r2SCAN+U predicts that CrTi23O48 [P1] (remark: the magnetic order is undecided) has a maximum local magnetic moment of 1.65 Bohr magnetons, a saturation magnetisation μ_0M_s of 0.03 T and a min(E$_{non}$-FM) − E$_{FM}$ of 0.0 meV per magnetic atom. DFT (r2SCAN) gives YCo [P6$_{3}$/mmc] a maximum local magnetic moment of 1.60 Bohr magnetons, a saturation magnetisation μ_0M_s of 0.00 T, a modulus of the electron spin polarization P(E$_{F}$) of 0.00 % and a min(E$_{non}$-FM) − E$_{FM}$ of -32 meV per magnetic atom. Experiment gives YCo (amorphous) a saturation moment per atom of 0.3 μB (film, 4.2 K). DFT (r2SCAN) predicts that Ni6PtGa [Fm-3m] has a maximum local magnetic moment of 0.60 Bohr magnetons, a saturation magnetisation μ_0M_s of 0.44 T, a modulus of the electron spin polarization P(E$_{F}$) of 36 % and a min(E$_{non}$-FM) − E$_{FM}$ of 44 meV per magnetic atom. DFT (r2SCAN) gives Co3Si [Cmmm] a maximum local magnetic moment of 2.07 Bohr magnetons, a saturation magnetisation μ_0M_s of 1.17 T, a modulus of the electron spin polarization P(E$_{F}$) of 43 % and a min(E$_{non}$-FM) − E$_{FM}$ of 24 meV per magnetic atom. hybrid DFT (HSE06) predicts that Ca$_{8}$Gd$_{15}$AuO$_{32}$ [R$\bar{3}$m] (remark: the magnetic order is undecided) has a maximum local magnetic moment of 6.87 Bohr magnetons, a saturation magnetisation μ_0M_s of 0.24 T and a min(E$_{non}$-FM) − E$_{FM}$ of -4 meV per magnetic atom. DFT (r2SCAN) gives Ba3Nb32VO56 [P1] (remark: the magnetic order is undecided) a maximum local magnetic moment of 1.83 Bohr magnetons and a saturation magnetisation μ_0M_s of 0.03 T. DFT (r2SCAN) gives MnO2 [Pbca] a maximum local magnetic moment of 2.38 Bohr magnetons, a saturation magnetisation μ_0M_s of 0.00 T and a min(E$_{non}$-FM) − E$_{FM}$ of -50 meV per magnetic atom. In experiments on MnO2 (P42/mnm), the ordered moment is 2.34 μB (for Mn). r2SCAN+U gives BeMo2O4 [Pnma] (remark: the magnetic order is undecided) a maximum local magnetic moment of 1.79 Bohr magnetons, a saturation magnetisation μ_0M_s of 0.00 T and a min(E$_{non}$-FM) − E$_{FM}$ of -106 meV per magnetic atom.